First-principles data

Ga4CN2O (I-42m)
functional: PBEsol
calculated Eg: 1.56 eV

B2PAs (P-4m2, #115), under biaxial strain of +1.5% in the (100) plane, other dimensions fixed
functional: HSE06
calculated Eg: 1.70 eV

ordered BaSi0.5Ge0.5O3 (Fm-3m, #225)
functional: HSE06
calculated Eg: 1.81 eV

Ta4AuC2S (P-6m2, #187)
functional: r2SCAN
calculated Eg: 0.00 eV

orthorhombic Ti3Sn
functional: r2SCAN
calculated Eg: 0.00 eV

Ta5Fe (P4/mmm, #123)
functional: r2SCAN+rVV10
calculated Eg: 0.00 eV

ScAgSe2 (R3m, #160), under uniaxial strain of -1.5% in the [0001] direction
functional: HSE06
calculated Eg: 1.78 eV

Ag2SnCdCl6 (R3)
functional: GW (G0W0 from r2SCAN)
calculated Eg: 4.28 eV

Ru2PtAl3 (Cmmm, #65)
functional: HSE03
calculated Eg: 0.00 eV

BaSr2HfSn2O9 (P3m1)
functional: HSE06
calculated Eg: 4.70 eV

ordered Ta0.5Nb0.5OBr2I (Cm, #8), under uniaxial strain of -0.8% in the [001] direction
functional: optB86b-vdW
calculated Eg: 0.94 eV

SrZnGa (Imm2, #44)
functional: HSE06
calculated Eg: 0.00 eV

AlGeS2 (R-3m, #166), lattice parameters set to AlSnS2 values
functional: HSE06
calculated Eg: 0.00 eV

GeSiC2 (R3m), -1% uniaxial strain along [0001]
functional: B3LYP
calculated Eg: 1.92 eV

LaNi5Al2 (I4/mmm, #139)
functional: PBEsol
calculated Eg: 0.00 eV

InAl3Sb4 (R3m)
functional: HISS
calculated Eg: 1.66 eV

Ti3N2 (R3m), on the lattice of Hf3N2
functional: PBEsol
calculated Eg: 0.00 eV

Sc2Ir3Ga (R-3m, #166), lattice parameters set to Y2Ir3Ga values
functional: SCAN+rVV10
calculated Eg: 0.00 eV

indium mononitride (InN) (P-6m2, #187)
functional: HSE06
calculated Eg: 0.00 eV
measured: InN (phase not stated): band gap 0.7 eV (298 K, low doping, approximate)

Mg2Zn4Se4STe (P1)
functional: PBEsol
calculated Eg: 1.67 eV

SrTeO4 (P2/c)
functional: PBEsol
calculated Eg: 1.88 eV

scheelite-type lead tungsten oxide
functional: ωB97X
calculated Eg: 9.32 eV
measured: band gap 4.7 eV (thermoluminescence and photocurrent)

molybdenum monophosphide (MoP) (P-6m2, #187)
functional: HISS
calculated Eg: 0.00 eV
measured: band gap 0 eV (a metal, no gap)

ScInAlN3 (P3m1, #156), biaxially strained by -1% in the (0001) plane
functional: RS-DDH
calculated Eg: 2.65 eV